Compound, Symmetry, System, Method, Remark, Bulk modulus [GPa], experimental value
HfGe, "Fm-3m, no. 225", -, SevenNet-0 (machine-learned potential), -, 106, -
NiPtRu₆Si₄, "Pm, no. 6", -, PET-OMat-S (machine-learned potential), -, 237, -
MgKCsSe₂, "P-4m2, no. 115", -, r2SCAN, -, 26, -
Ge₃C₅, "P-43m, no. 215", -, GFN1-xTB (tight binding), -, 215, -
Pb₄SSe₂Te, "Pmmm, no. 47", -, r2SCAN, -, 52, -
PbHgMn₄, "P-6m2, no. 187", -, MACE-MPA-0 (machine-learned potential), not the ground state, 70, -
SnHfS₄, "P3m1, no. 156", -, r2SCAN+D3(BJ), -, 38, -
NiAs-type molybdenum mononitride, -, -, r2SCAN, -, 360, "MoN (hexagonal delta, P63mc): bulk modulus = 335 GPa (powder, synchrotron XRD in diamond-anvil cell)"
GaCuAsCl, "I2₁2₁2₁, no. 24", -, PET-OMAD-S (machine-learned potential), -, 48, -
aluminum phosphide (AlP), "P6₃mc, no. 186", lattice parameters set to AlAs values, RPBE+D3, -, 50, unstrained AlP (F-43m): bulk modulus = 95 GPa
WVN₂, "P-3m1, no. 164", -, MACE-MPA-0 (machine-learned potential), -, 380, -
Co₆TiMgC₂, "P4/mmm, no. 123", -, PBEsol, -, 240, -
WTiGe2, Pmm2, -, PET-MAD-S 1.6 (machine-learned potential), -, 149, -
NiPt₂TiSi₄, "Pm, no. 6", -, PET-OMat-S (machine-learned potential), -, 151, -
Fe3Co2Ni, P-3m1, -, MACE-MPA-0 (machine-learned potential), -, 191, -
B20 RuGe, -, -, LDA, -, 206, -
cubic cesium tin bromide, "Pm-3m, no. 221", -, vdW-DF-cx, -, 22, -
TiSc₃N₄, "Pm-3m, no. 221", -, PET-MAD-S 1.6 (machine-learned potential), -, 225, -
zinc-blende GaP, F-43m, -, GFN1-xTB (tight binding), -, 68, bulk modulus = 91.43 GPa
BeNaRbF₄, "P6₃, no. 173", -, SevenNet-0 (machine-learned potential), -, 23, -
indium bismuthide (InBi), "F-43m, no. 216", -, MACE-MPA-0 (machine-learned potential), -, 33, -
EuZnAlP2, P21/m, -, SevenNet-0 (machine-learned potential), -, 69, -
Ni₃SeO₆, "R3, no. 146", -, PET-OMat-S (machine-learned potential), -, 160, -
ordered In₀.₅Al₀.₅P, "P-4m2, no. 115", -, rVV10, -, 70, -